{"compound": "Al1 B1 N2", "space_group": "No. 156", "method": "GGA-PBEsol", "calculated band gap [eV]": 4.00}
{"compound": "Ge1 O6 Si2", "space_group": "No. 5", "method": "PBE0", "calculated band gap [eV]": 7.26}
{"compound": "In4 S2 Se1 Te1", "system": "freestanding sheet, uniaxial strain εyy = -2%, y in-plane and ⊥ shortest lattice vector", "method": "HSE06@PBE", "calculated band gap [eV]": 2.21}
{"compound": "Mo1 S2 Se2 W1", "space_group": "No. 156", "system": "biaxially strained by +4.5% in the (0001) plane", "measured": "Mo1 S2 Se2 W1 (alloy, P63/mmc): optical gap = 1.74 eV (nanostructure, UV-Vis absorbance)", "method": "PBE+D3(BJ)", "calculated band gap [eV]": 0.26}
{"compound": "CsCl-type caesium bromide", "space_group": "No. 221", "measured": "band gap = 7.3 eV", "method": "PBE0", "calculated band gap [eV]": 6.54}
{"compound": "CaMnN2", "space_group": "P63/mmc", "system": "spins alternating (0001) planes", "method": "GGA-PBE", "calculated band gap [eV]": 0.30}
{"compound": "PtAg2NiSi4", "space_group": "Pm", "method": "DFT-LDA", "calculated band gap [eV]": 0.00}
{"compound": "Ta₂O₅ (ditantalum pentoxide)", "space_group": "No. 139", "measured": "Ta2O5 (phase not stated): band gap = 4.2 eV (300 K)", "method": "PBE0@PBE", "calculated band gap [eV]": 4.14}
{"compound": "K2TlInO2Se2", "space_group": "Pmm2", "system": "+3.6% shear strain between [100] and [001]", "method": "rev-vdW-DF2", "calculated band gap [eV]": 0.00}
{"compound": "In3GaS6", "space_group": "R3", "system": "+1.5% biaxial strain in the (0001) plane", "method": "HSEsol", "calculated band gap [eV]": 1.08}
{"compound": "As1 In4 P1 Sb2", "space_group": "No. 156", "system": "biaxially strained by -1.5% in the (0001) plane", "method": "RPBE", "calculated band gap [eV]": 0.00}
{"compound": "Mo1 O7 Sr3 Ti1", "space_group": "No. 107", "system": "biaxially strained by +3% in the (100) plane", "method": "GGA-PBE", "calculated band gap [eV]": 0.00}
{"compound": "Br3 Cl3 Cs2 Pb2", "space_group": "No. 115", "system": "at 4 GPa", "measured": "CsPbBr1.5Cl1.5 (alloy, Pnma) at ambient pressure: band gap = 2.72 eV", "method": "HSE", "calculated band gap [eV]": 1.95}
{"compound": "BaSrTi₂O₆ (BST 50/50)", "space_group": "No. 225", "measured": "Ba0.5Sr0.5TiO3 (alloy, Pm-3m): optical gap = 3.96 eV (film)", "method": "GGA-PBEsol", "calculated band gap [eV]": 1.80}
{"compound": "Al1 Ga1 N3 Y1", "space_group": "No. 44", "system": "biaxially strained by +2.4% in the (001) plane", "method": "HSE06@PBE", "calculated band gap [eV]": 2.44}
{"compound": "Fe1 Sb1 Te4", "space_group": "No. 10", "system": "shear strain of +3.6% between the [010] and [001] directions", "method": "DFT-LDA", "calculated band gap [eV]": 0.00}
{"compound": "In3GaP4", "space_group": "P-43m", "system": "-1% biaxial strain in the (001) plane", "measured": "In0.75Ga0.25P (P63mc): band gap = 1.6 eV (nanostructure, 10 K, photoluminescence assigned to band-to-band emission)", "method": "GLLB-SC", "calculated band gap [eV]": 1.74}
{"compound": "SrScSn2Si2", "space_group": "Amm2", "system": "-1.5% biaxial strain in the (001) plane", "method": "GGA-PBEsol", "calculated band gap [eV]": 0.00}
{"compound": "Ge1 O8 Si3", "space_group": "No. 150", "method": "PBE0", "calculated band gap [eV]": 7.47}
{"compound": "Cd1 Mn1 S2", "space_group": "No. 156", "measured": "Mn0.5Cd0.5S (alloy): optical gap = 2.24 eV (powder, direct-gap plot, (αhν)^2, diffuse reflectance Tauc plot)", "method": "GGA-PBE", "remark": "not the ground state", "calculated band gap [eV]": 0.53}
{"compound": "CuAlO₂ (copper aluminum dioxide)", "space_group": "No. 156", "system": "keeping the CuGaO₂ lattice", "method": "PW91", "calculated band gap [eV]": 0.00}
{"compound": "WTe₂ (tungsten(IV) telluride)", "system": "freestanding sheet, uniaxial strain εyy = +1.6%, y in-plane and ⊥ shortest lattice vector", "method": "GGA-PBEsol", "calculated band gap [eV]": 1.14}
{"compound": "SnGe5O3Se3", "system": "sheet", "method": "GGA-PBE", "calculated band gap [eV]": 1.54}
{"compound": "WZrS2Te2", "space_group": "Pm", "method": "PBE+D3(BJ)", "calculated band gap [eV]": 0.00}